Computed values

formula	symmetry	experimental value	functional	remark	result
orthorhombic Mg2Pt2H	Cmce, no. 64	-	PBEsol	-	total magnetic moment per atom 0.0 μ_B/atom
trigonal BiInWSe5	P3, no. 143	-	r²SCAN+rVV10	-	calculated density 7.17 g/cm^3; E_compound − E_competing phases 52 meV atom⁻¹; cohesion energy 3.91 eV atom⁻¹
rhombohedral Cs7TlMg4CoMn3(CN)24	R3m, no. 160	-	r²SCAN	the magnetic order is undecided	largest atomic magnetic moment 0.59 μ_B; Js 0.02 T; absolute DOS spin polarization at EF 100 %; energy advantage of parallel spin alignment over the best alternative arrangement 1 meV per magnetic atom
calcite CaCO3	-	volume 12.24 Å³/atom (diffraction)	r²SCAN	-	volume per atom 12 Å^3/atom
rhombohedral SrCu4As2	R-3m, no. 166	-	r²SCAN	-	calculated density 6.94 g/cm^3; E_compound − E_competing phases 26 meV atom⁻¹; cohesion energy 3.71 eV atom⁻¹; Fermi-level density of states 0.21 per eV per atom
MgReO3	P-1	-	HSE06	-	volume per atom 11 Å^3/atom
B3AsO6	R3	-	r²SCAN	-	calculated density 2.88 g/cm^3; E_compound − E_competing phases 10 meV atom⁻¹; cohesion energy 6.06 eV atom⁻¹
hexagonal WReC2	P-6m2, no. 187	-	r²SCAN	-	incompressibility 420 GPa
triclinic Cu2ZnSi4CO12F2	P-1, no. 2	-	r²SCAN+U+rVV10	-	calculated band-gap energy 2.4 eV
monoclinic TlMg2OsO6	C2, no. 5	-	HSE06	-	volume per atom 12 Å^3/atom
monoclinic ZnNbF6	P2_1/c, no. 14	-	r²SCAN+rVV10	-	calculated direct band gap 2.95 eV
orthorhombic Na2CdGeS4	Pmn2_1, no. 31	-	r²SCAN+rVV10	-	formation enthalpy -0.9 eV atom⁻¹